First-principles data

Crystal; Symmetry; Case; Method; Result; experiment
PtNi4CuAl6; Pm; +1.5% uniaxial strain along [010]; DFT (PBEsol); "density of states within about 0.4 eV of the Fermi level 0.327 states/eV per atom; energy relative to the unstrained cell 0.734 meV/atom; uniaxial stress, positive in tension 1.171 GPa"; -
epsilon-Ag3Sn; Pmmn; -; DFT (PBE); "lattice constant a 4.889 Å; lattice constant b 6.090 Å; lattice constant c 5.219 Å; density 9.454 g/cm³; mean distance to the nearest neighbour 2.980 Å; shortest distance from Sn to its first shell of neighbours 3.002 Å"; a = 4.78, b = 5.968, c = 5.184 Å (diffraction, on the paper's own axes), density 9.93 g/cm³ (Cu3Ti type (oP8))